First-principles data

CsAu3AsCl (space group P3m1) by GW (G0W0 from PBE) => computed band gap E_g 1.0 eV
W2Mo2Se7Te (space group Pm), biaxially strained by -1.5% in the (100) plane by HSE06@PBE => computed band gap E_g 1.4 eV
delafossite CuRhO2 (space group R-3m), -1.6% uniaxial strain along [1-100] by DFT (PBEsol) => computed band gap E_g 0.6 eV [experiment: CuRhO2 (R-3m): optical gap 1.9 eV (roughly, at an unstated temperature, by diffuse reflectance, on a powder)]
AgCu2Al3 (space group P2/m) by r2SCAN meta-GGA => computed band gap E_g 0.0 eV
magnesium cadmium zinc sulfide MgCd4ZnS6 (space group P3m1), (10-10) in-plane biaxial strain of +2.4%, no out-of-plane cell relaxation by HSE06@PBE => computed band gap E_g 2.1 eV
TaMo3CN (space group Cm), biaxially strained by +2.25% in the (001) plane by SCAN => computed band gap E_g 0.0 eV
tungsten molybdenum rhenium selenide W2MoReSe8 (space group Pm) by DFT (PBEsol) => computed band gap E_g 0.0 eV
potassium lanthanum titanium oxide KLaTiO4 (space group P4/nmm) by HSE06 hybrid DFT => computed band gap E_g 4.0 eV [experiment: band gap 4.09 eV (powder)]
GeSb2Se4, 2D form, ε_biax = +3.6% in plane by optB86b-vdW => computed band gap E_g 0.0 eV
rock-salt NaCl by PBE+D3(BJ) => computed band gap E_g 5.2 eV [experiment: band gap 8.61 eV (NaCl structure)]
VMn2Tl (space group Fm-3m) by DFT (PBE) (remark: doubtful) => computed band gap E_g 0.0 eV
cubic strontium titanium oxide, +2.4% strain applied along the [111] axis by r2SCAN meta-GGA => computed band gap E_g 2.2 eV [experiment: unstrained SrTiO3 (perovskite, Pm-3m): band gap 3.25 eV (indirect)]
rock-salt cesium chloride by HSE06 hybrid DFT => computed band gap E_g 6.3 eV [experiment: CsCl (Pm-3m): band gap 8.1 eV]
TaNbAsP (space group Imm2), (001) in-plane biaxial strain of +2.4%, no out-of-plane cell relaxation by DFT (PBE) => computed band gap E_g 0.0 eV
CoCuSi2 (space group Pmc21), +2% biaxial strain in the (001) plane by DFT (PBE) => computed band gap E_g 0.0 eV
calcium vanadium oxide Ca3VO4 (space group Pm-3m) by HSEsol => computed band gap E_g 3.9 eV
TaNb2P3 (space group Immm) by r2SCAN meta-GGA => computed band gap E_g 0.0 eV
lead iron niobium oxide Pb2FeNbO6 (space group Pmm2), non-spin-polarized by PBEsol+U => computed band gap E_g 0.0 eV [experiment: PbFe0.5Nb0.5O3 (perovskite, Cm): band gap 2.55 eV (powder, UV-Vis spectroscopy)]
Ir-Cu-Al compound IrCu2Al (space group R3m), at 7.5 GPa by r2SCAN meta-GGA => computed band gap E_g 0.0 eV
BaSrZrGeO6 (space group F-43m), keeping the BaSrZrSnO6 lattice by DFT (PBEsol) => computed band gap E_g 3.1 eV
rubidium hexafluoronickelate(IV) (space group Fm-3m), (001) in-plane biaxial strain of +3%, no out-of-plane cell relaxation by HSE06 hybrid DFT => computed band gap E_g 4.4 eV
ordered W0.75Mo0.25 (space group P2/m), (100) in-plane biaxial strain of -2.4%, no out-of-plane cell relaxation by DFT (PBE) => computed band gap E_g 0.0 eV
Ba2ZrTiO6 (space group P4/mmm) by DFT-LDA => computed band gap E_g 1.8 eV [experiment: Ba2ZrTiO6 (alloy, Pm-3m): band gap 3.3 eV (diffuse reflectance)]
ZnSnAsSb (space group R3m), +2% strain applied along the [1-100] axis by DFT (PBE) => computed band gap E_g 0.0 eV
NaTl (space group Fd-3m), +1% biaxial strain in the (110) plane by PBE+D4 => computed band gap E_g 0.0 eV
strontium chloride (space group P4_2/mnm), keeping the CaCl2 lattice by GLLB-SC => computed band gap E_g 10.0 eV [experiment: unstrained SrCl2 (Fm-3m): band gap 7.5 eV (Cl K and L2)]
calcium iron fluoride CaFeF4 (space group I4/mcm) by rSCAN => computed band gap E_g 1.0 eV
ordered In0.5Ga0.5P (space group Pmn2_1), biaxially strained by -2.25% in the (001) plane by GW (G0W0 from PBE) => computed band gap E_g 1.5 eV [experiment: unstrained In0.5Ga0.5P (alloy, F-43m): band gap 1.9 eV (298 K, direct, random alloy (disordered Ga/In))]
ordered HgS0.5Te0.5 (space group P-4m2), biaxially strained by +0.5% in the (001) plane by SCAN => computed band gap E_g 0.0 eV
PbGeC2 (space group P-4m2), keeping the PbSiC2 lattice by DFT (PBEsol) (remark: doubtful) => computed band gap E_g 0.9 eV
hafnium molybdenum nitride HfMoN2 (space group Pnnm), +0.5% strain applied along the [010] axis by DFT (PBE) => computed band gap E_g 0.0 eV
indium aluminum phosphide InAl2P3 (space group P3m1) by HSE06 hybrid DFT => computed band gap E_g 2.0 eV